Calculated properties

formula; space group; case; functional; remark; result; measured
Zn9Al2Ga; P-1; -; vdW-DF-cx; doubtful: it relaxed to a cell whose proportions differ from the given one's by over 8%; mean atomic volume 14.7 Å3/atom; -
titanium aluminide; Fd3̄m; -; DFT (r2SCAN); -; frequency of the lowest Γ-point optical mode (negative values denote imaginary frequencies) 199.5 1/cm; -
Mg₃Mn₃Se₄Te₂; P3m1; +3% biaxial strain in (0001), no Poisson relaxation; v2-sregTM; not the ground state; maximum site-projected spin moment 4.439 Bohr magnetons; -
HgZn₃Te₂S₂; Cm; -; hybrid DFT (HSE06); -; "ρ_calc 5.782 g/cm3; mean nearest-neighbour (NN) spacing 2.498 Å; lattice constant a 15.47 Å; cell length b 4.156 Å; c 7.222 Å; lattice parameter β (conventional cell) 117.6 deg"; -
Zr₂MoAu; P4/mmm; -; r²SCAN+SOC; -; "density of states N(E) averaged over approximately EF ± 0.2 eV 0.755 states/eV per atom; average vF 3.866 10⁵ m/s"; -
TaW₆; R3̄m; -; hybrid DFT (HSE06); -; K0 312 GPa; -
Ag₇Cu; Fmmm; -; DFT (LDA); -; density of states N(E) averaged over approximately EF ± 0.2 eV 0.267 states/eV per atom; -
Ba₂Ag; I4/mmm; -; DFT (PBEsol); -; computed band gap Eg 0.00 eV; -
ScAl₅N₆; P31m; -; r²SCAN-L; doubtful; harmonic average of the effective mass of holes over crystal directions 1.280 m₀; -
rock-salt BaO; Fm-3m; -1% biaxial strain in the (001) plane; DFT (LDA); -; mean atomic volume 20.1 Å3/atom; -
stannite silver zinc tin sulfide; -; +0.5% biaxial strain parallel to (110); DFT (r2SCAN); -; "total energy per atom referenced to zero strain 0.378 meV per atom; avg. in-plane stress (+ = tension) 0.529 GPa"; -
Sn₄CGe₃; P4̄m2; -; r²SCAN+rVV10+SOC; -; computed band gap Eg 0.00 eV; -
Sc₂TiO; P6₃/mmc; -; hybrid DFT (HSE06); without LO-TO splitting; ω_max(Γ) 379 1/cm; -
Na₂Cu₂HfTe₄; C2/m; -; DFT (PBEsol); -; enthalpy of formation -0.60 eV/atom; -
silicon carbide; P3m1; +3% biaxial strain parallel to (112̄0); GW (G₀W₀@HSE06); -; computed smallest direct gap 4.042 eV; unstrained SiC (cubic, F-43m): smallest direct gap = 6.0 eV (300 K)
CSe; Pnma; at 0.5 GPa; rVV10; without LO-TO splitting; ω_max(Γ) 989 1/cm; -
BiNbO4; I41/amd; -; DFT (PBEsol); -; "c13 86.38 GPa; c33 239.6 GPa; c44 25.79 GPa; Poisson's ratio from the Hill-averaged bulk and shear moduli 0.373; polycrystalline P-wave velocity 5.069 km/s; polycrystalline transverse sound velocity 2.281 km/s"; -
Sc₃In₂GaN₆; P3m1; +2.25% shear, axes [11̄00] and [0001]; DFT (PBEsol); doubtful; "mean electronic dielectric constant ε∞ 6.894; mean long-wavelength refractive index 2.626"; -
Al₂STe₂; Imm2; fixed Ga₂STe₂ cell; DFT (r2SCAN); doubtful: two programs disagree under PBEsol; "mean nearest-neighbour (NN) spacing 2.374 Å; first-shell ⟨d⟩ at the Al site 2.194 Å"; -
BaSrAg₂P₂; P3̄m1; -2.4% biaxial strain parallel to (0001); N12; without LO-TO splitting; ω_max(Γ) 276 1/cm; -
NaCa₂BiO; P4/mmm; -; DFT (r2SCAN); -; "ρ_calc 4.988 g/cm3; mean nearest-neighbour (NN) spacing 2.579 Å; lattice constant a 4.814 Å; c 4.714 Å; mean bond length between the Bi site and its 12 nearest neighbours 3.381 Å"; -
In₄P₃As; P3m1; +1.6% [0001] uniaxial strain; DFT (r2SCAN); without LO-TO splitting; ω_max(Γ) 325 1/cm; -
TlMgInI2Br4; C2; -; hybrid DFT (HSE06); -; "computed smallest direct gap 3.250 eV; harmonic average of the effective mass of holes over crystal directions 0.839 m₀"; -
ZrAuAl; P63/mmc; +3% uniaxial strain along [11-20], other dimensions held; HSEsol; -; frequency of the lowest Γ-point optical mode (negative values denote imaginary frequencies) -117.8 1/cm; -
Heusler GdPd₂In; -; +2% biaxial strain parallel to (001); hybrid DFT (HSE06); -; mean atomic volume 20.2 Å3/atom; unstrained GdPd2In (Fm-3m): volume = 19.27 Å³/atom (diffraction)
rhombohedral LaFeO3; R-3c; +1.2% biaxial strain in the (0001) plane; hybrid DFT (HSE06); doubtful; computed band gap Eg 1.94 eV; -
MgZn₂In₂Se₆; P1; -; DFT (PBEsol); -; mean atomic volume 25.8 Å3/atom; -
CaCdAg₄S₄; C2/m; -; SCAN; doubtful; harmonic average of the effective mass of holes over crystal directions 0.803 m₀; -
ZrIrCu; Cmcm; pressurized to 20 GPa; r²SCAN+D3(BJ)-ATM+SOC; -; density of states N(E) averaged over approximately EF ± 0.2 eV 0.510 states/eV per atom; -
YHCl₂; P6₃/mmc; -; DFT (LDA); -; electron effective mass m* 0.69 m₀; -
HfZr₂SiC₄; P3m1; -; DFT (PBEsol); doubtful; "mean electronic dielectric constant ε∞ 15.44; mean long-wavelength refractive index 3.929"; -
In₂Al₃P₄Sb; R3m; -1% biaxial strain parallel to (112̄0); DFT (r2SCAN); -; frequency of the lowest Γ-point optical mode (negative values denote imaginary frequencies) 43.17 1/cm; -